Simulation summary

Crystal; Space group; System; Method; Remark; Result; experimental value
PdCoSn6; R-3; -; DFT-HSE06; -; formation energy 0.03 eV atom⁻¹; -
NiRhAl4; P3m1; -; PET-OMat-S (machine-learned potential); -; volume 14.4 Å3/atom; -
FeCoNi6; P4/mmm; -; DFT-HSE06; -; net magnetic moment μ 1.25 μB per atom; -
MgHgPt3Si; R3m; -; DFT-r2SCAN; -; calculated band gap 0.00 eV; -
Pd2As; Cmc21; (001) biaxial strain, ε = -2.4%; r2SCAN+rVV10; -; density of states N(E) averaged over approximately E_F ± 0.4 eV 0.358 states/eV per atom; -
NbVO5; P4/nmm; -; PET-MAD-S 1.6 (machine-learned potential); -; volume 13.5 Å3/atom; -
SiTe2; P63/mmc; -; rVV10; -; calculated band gap 0.00 eV; -
Ga4SiC4; P63mc; (0001) biaxial strain, ε = +1.5%; PBE0; -; calculated band gap 2.39 eV; -
Ag3CuRu2; Amm2; (001) biaxial strain, ε = -0.75%; DFT-PBEsol; -; net magnetic moment μ 0.00 μB per atom; -
Ca4Sb2S; I-42d; +1% biaxial strain in the (001) plane; DFT-PBEsol; -; volume 27.8 Å3/atom; -
orthorhombic CsPbBr3; Pnma; +2% uniaxial strain along [001], other dimensions held; DFT-r2SCAN; -; "E_strained − E_unstrained 0.942 meV/atom; σ (uniaxial, tension positive) 0.429 GPa"; -
Ge5SnS5Se; Pm; -; PET-OMat-S (machine-learned potential); without LO-TO splitting; ω_max(Γ) 263 cm-1; -
In6Se5S; P3m1; -; HLE17; -; hole effective mass m_h* harmonically averaged over directions 0.303 m₀; -
WFe2Ni; P4/mmm; -; DFT (LDA); "doubtful; without LO-TO splitting"; ω_max(Γ) 291 cm-1; -
MnFe4Pt3Pd4; Pmmm; -; DFT-PBEsol; "not the ground state; doubtful: it relaxed to a cell whose proportions differ from the given one's by over 8%"; net magnetic moment μ 1.49 μB per atom; -
Hf2MnIn; P4/mmm; -; DFT-PBEsol; -; "elastic constant C13 107.7 GPa; elastic constant C33 117.0 GPa; elastic constant C44 61.86 GPa; isotropic Poisson ratio (VRH) 0.324; longitudinal sound speed in the polycrystalline material 3.961 km s⁻¹; speed of sound (shear waves, polycrystal) 2.023 km s⁻¹"; -
Ga2Al2PAs3; P3m1; uniaxial strain ε = +1% along [0001]; DFT-HSE06; -; mean transverse normal strain -0.171 %; -
NaSrRhF6; P312; (0001) biaxial strain, ε = +2.4%; DFT-HSE06; -; calculated band gap 4.64 eV; -
Fr3CuAg2Bi2; C2/m; at the lattice parameters of Fr3CuAg2Sb2; DSH; -; calculated band gap 1.53 eV; -
Ba2HfO4; I4/mmm; pressure: 15 GPa; DFT-PBEsol; doubtful: two programs disagree under PBEsol; "elastic constant C33 332.6 GPa; isotropic Poisson ratio (VRH) 0.344; longitudinal sound speed in the polycrystalline material 5.834 km s⁻¹"; -
Pb4Si7C; P3m1; -; r2SCAN+SOC; -; formation energy 0.67 eV atom⁻¹; -
PbSnMgTe3; Imm2; +1% biaxial strain in the (100) plane; QSGW; -; calculated band gap 0.46 eV; -
anti-CdI2-type Ta2C; -; +2.25% [1-100]/[0001] shear strain; DFT-PBEsol; -; "R(589 nm) 47.34 %; refractive index at 589 nm 3.408; imaginary part of the refractive index at 589 nm 2.541; refractive index at 193 nm 2.151; imaginary part of the refractive index at 193 nm 2.067"; -
Mn3Ga; Pmm2; -; DFT (LDA); -; "density of states N(E) averaged over approximately E_F ± 0.2 eV 1.458 states/eV per atom; ⟨v_F⟩ 1.513 10⁵ m/s; spin polarisation of the electronic states near the Fermi level 10.67 %; largest single-site spin moment (m_max) 2.869 Bohr magnetons"; Mn3Ga (I4/mmm): ordered moment = 3 μB (powder, for Mn, neutron diffraction)
BaCaMnO4; Fmm2; -; DFT (LDA); doubtful: it includes the strain energy of another functional's geometry; formation energy -2.93 eV atom⁻¹; -
AsNS2Cl6; Immm; at the lattice parameters of SbNS2Cl6; r2SCAN+D3(BJ); -; electron effective mass 0.71 m₀; -
InGa2Al2P5; I-4m2; (001) biaxial strain, ε = -3%; DFT-PBEsol; without LO-TO splitting; ω_max(Γ) 470 cm-1; -
TaPt2S2Se4; P3m1; uniaxial strain ε = -1% along [11-20]; HSE06+D3(BJ); -; density of states N(E) averaged over approximately E_F ± 0.2 eV 0.187 states/eV per atom; -
VPt4Ge3; I4/mmm; -; DFT-PBEsol; -; formation energy -0.23 eV atom⁻¹; -
ZrSnSe2Te2; P-3m1; (0001) biaxial strain, ε = -1.5%; r2SCAN+D3(BJ); -; "unit-cell parameter a 3.875 Å; unit-cell edge length c 13.17 Å; mass per unit volume 6.043 g/cc; average nearest-neighbor distance ⟨d_NN⟩ 2.803 Å; minimum distance from Sn to its nearest neighbors 2.894 Å; longest center-to-vertex distance in the Sn coordination polyhedron 2.894 Å"; -
Cs2InH5; P4/mmm; uniaxial strain ε = -1% along [110]; DFT-HSE06; -; electron effective mass 0.41 m₀; -
Hf3NbCu4; P4/mmm; -; WC; doubtful; net magnetic moment μ 0.06 μB per atom; -